Formula; Space group; Case; Theory; Remark; Result; measured
Zn2CoSr2F10; C2/m, #12; -; PBE+U; -; net moment 0.00 μB per atom; -
KYO2; P63/mmc, #194; at 1.5 GPa; PET-OMAD-S+D3(BJ) (machine-learned potential); -; volume 17.6 Å³ per atom; -
AgInBi; Imm2; +1% uniaxial strain along [010]; DFT (PBE); -; theoretical band gap 0.00 eV; -
BiLiO2; R-3m, #166; -; MACE-MPA-0 (machine-learned potential); doubtful: the cell is unstable against strain in DFT; "elastic constant C11 142.7 GPa; elastic constant C12 79.05 GPa; elastic constant C13 27.62 GPa; elastic constant C33 91.73 GPa; elastic constant C44 16.26 GPa"; -
Ti3GeO8; Cm; +3% biaxial strain in the (100) plane, other dimensions held; DFT (PBEsol); -; mean electron mass 0.89 electron masses; -
ordered Ge0.5Si0.5O2; Cmmm, #65; at 8 GPa; rigid-ion Morse (force field); -; volume 8.6 Å³ per atom; -
hexagonal Laves phase Fe2Ti; -; -; SevenNet-l3i5 (machine-learned potential); -; volume 12.6 Å³ per atom; volume = 12.89 Å³/atom (diffraction)
K3NaS2O8; P-3m1; +1.2% biaxial strain in the (10-10) plane; PBE0@PBE; -; theoretical band gap 8.09 eV; -
roquesite (copper indium sulfide); -; +2% biaxial strain in the (001) plane, other dimensions held; DFT (PBE); -; "energy relative to the unstrained cell 6.438 meV/atom; mean in-plane stress, positive in tension 2.531 GPa"; -
Rb2KAsF6; Fm-3m; -; HSEsol; -; theoretical smallest direct gap 5.870 eV; -
NaScZr2O6; Fm-3m; -; MACE-MPA-0 (machine-learned potential); -; bulk modulus 157 GPa; -
Pb4GeSeTe4; R3m, #160; +0.8% biaxial strain in the (0001) plane; DFT (PBEsol); -; strain normal to the (0001) plane -0.846 %; -
Al3Hf4C6; P63/mmc, #194; -; MACE-MPA-0 (machine-learned potential); -; "elastic constant C44 151.2 GPa; Poisson's ratio (Hill average) 0.234; longitudinal speed of sound in a polycrystal 6.926 km/s; transverse speed of sound in a polycrystal 4.082 km/s; elastic Debye temperature 586.9 K"; -
B3 magnesium selenide; -; -; HSEsol; -; theoretical smallest direct gap 3.527 eV; band gap = 4.05 eV (zinc blende, 300 K)
rocksalt erbium arsenide; -; -; DFT (PBE); -; "lattice constant a 5.831 Å; density 8.116 g/cm³; mean distance to the nearest neighbour 2.915 Å; shortest distance from Er to another atom 2.915 Å"; a = 5.732 Å (diffraction)
cadmium oxide; P42/mnm, #136; -; WC; -; volume 17.0 Å³ per atom; CdO (Fm-3m): volume = 12.94 Å³/atom (diffraction)
MgSn5O6; Cm; -; MACE-MPA-0+D3(BJ) (machine-learned potential); -; lowest optical phonon at the zone centre (negative if imaginary) 44.86 cm⁻¹; -
Nb5TaN6; Imm2, #44; -1% uniaxial strain along [001]; SevenNet-0 (machine-learned potential); -; "energy relative to the unstrained cell 1.252 meV/atom; uniaxial stress, positive in tension -3.632 GPa"; -
rock-salt AgCl; Fm-3m; -0.5% biaxial strain in the (001) plane; DFT (LDA); without LO-TO splitting; top optical phonon 139 cm⁻¹; unstrained AgCl (Fm-3m): highest zone-centre phonon = 119 cm⁻¹ (25 K, far-infrared reflection)
AlGaP2; P-4m2; -2.25% uniaxial strain along [110], other dimensions held; PET-OMAD-S (machine-learned potential); without LO-TO splitting; top optical phonon 439 cm⁻¹; -
Si2CGe; R3m, #160; +3% biaxial strain in the (0001) plane; GFN1-xTB (tight binding); -; "density of states within about 0.2 eV of the Fermi level 0.114 states/eV per atom; energy relative to the unstrained cell 17.05 meV/atom; mean in-plane stress, positive in tension 4.874 GPa"; -
cubic Laves phase Ir2La; -; +1.2% uniaxial strain along [110]; DFT (PBE); doubtful; density of states within about 0.2 eV of the Fermi level 0.561 states/eV per atom; -
ordered LiCl0.75Br0.25; Cmmm, #65; -1% uniaxial strain along [100]; vdW-DF2; -; lowest optical phonon at the zone centre (negative if imaginary) 84.00 cm⁻¹; -
Sn3Ge3Si6N16; P1, #1; -2.25% biaxial strain in the (010) plane, other dimensions held; DFT (PBEsol); doubtful; hole mass (harmonic mean over directions) 1.590 m_e; -